Calculations on Sr2CuO2I (R-3m, #166) with evGW@r2SCAN yield a computed smallest direct gap of 4.924 eV. With rVV10, we obtain for C18H16Cl2N4Pd (P-1, #2) (at 0.5 GPa) (remark: doubtful) a mean electron effective mass of 8.53 electron masses. With B3LYP, we obtain for brookite titanium dioxide a computed smallest direct gap of 4.134 eV. In the lab, it shows a band gap of 3.2 eV (brookite). With PET-OMat-S (machine-learned potential), we obtain for Ba2MgBi2 (Cmc2_1, #36) a bulk modulus of 25 GPa. With PET-OMAD-S (machine-learned potential), we obtain for YAlN2 (C2/m, #12) a lowest optical phonon at the zone centre (negative if imaginary) of -233.7 cm⁻¹. With DFT-LDA, we obtain for MnIr5Al4 (P4/mmm) a net magnetic moment of 0.43 μB per atom. Calculations on C6H5IN2 (P-1, #2) with HSE06+D3(BJ) yield a computed band gap of 2.20 eV. Calculations on LaHfSbO6 (P312, #149) with MACE-MPA-0 (machine-learned potential) yield a volume of 14.7 Å³ per atom. With rev-vdW-DF2, we obtain for MoPt2Se5Te (Cm, #8) a volume of 22.9 Å³ per atom. Calculations on SbCuTe2 (P2_1/m, #11) with PET-OMat-S (machine-learned potential) yield a volume of 30.6 Å³ per atom. With GGA-PBEsol, we obtain for LaScOS2 (P4/nmm, #129) a volume of 19.6 Å³ per atom. Calculations on MnWCr4 (Pmma, #51) with GGA-PBEsol yield a density of 10.12 g/cm³, a mean distance to the nearest neighbour of 2.455 Å, a lattice constant a of 4.724 Å, a lattice constant b of 4.678 Å, a lattice constant c of 6.634 Å and a mean distance from the Mn site to its 16 nearest neighbours of 2.772 Å. With rVV10, we obtain for C16H2Br2F10N4 (P-1, #2) (at 4 GPa) a hole mass (harmonic mean over directions) of 2.421 m_e. Calculations on C13H10N4Se5 (C2) with HSE06+D3 (remark: doubtful: the cells may differ in a second way, such as a distortion that only some of them made, so their differences needn't come from the stated change) yield a computed band gap of 1.50 eV. With HSE06 hybrid DFT, we obtain for B1 zirconium nitride a bulk modulus of 275 GPa. When ZrN (Fm-3m) is measured, the bulk modulus is 248 GPa. With AM05, we obtain for Cd2ZnSe2Te (I-4m2) a formation energy of -0.44 eV per atom. With r2SCAN meta-GGA, we obtain for CaTiPb2O6 (P4mm, #99) (-0.75% biaxial strain in the (001) plane) a lattice constant a of 3.876 Å, a lattice constant c of 9.419 Å, a density of 7.021 g/cm³, a mean distance to the nearest neighbour of 2.068 Å, a shortest distance from Ti to its first shell of neighbours of 1.734 Å and a longest distance from Ti to its first shell of neighbours of 1.734 Å. Calculations on Ba3Ni2O6 (I4/mmm, #139) with r2SCAN meta-GGA yield a formation energy of -2.09 eV per atom. Calculations on CoCu5 (P4/mmm, #123) with EAM (force field) yield a bulk modulus of 133 GPa. With DFT-LDA, we obtain for VTaCTe2 (P3m1, #156) (remark: doubtful: it includes the strain energy of another functional's geometry) a formation energy of -0.47 eV per atom. Calculations on PdZnC4N4 (P4_2/mcm, #132) (at 3 GPa) with PBEsol+DMFT yield a largest lasting moment of a d shell in the paramagnet of 0.000 μB and a largest instantaneous moment of a d shell of 0.839 μB. Calculations on Pd4Ag (R-3m, #166) (-1% uniaxial strain along [11-20]) with EAM (force field) yield a volume of 15.1 Å³ per atom. Calculations on InGa2BAs4 (P-4m2, #115) with r2SCAN meta-GGA yield a volume of 21.6 Å³ per atom. Calculations on FePt6Au (I4/mmm, #139) with BEEF-vdW yield a density of states within about 0.4 eV of the Fermi level of 1.109 states/eV per atom and a largest spin moment on one atom of 3.222 μB.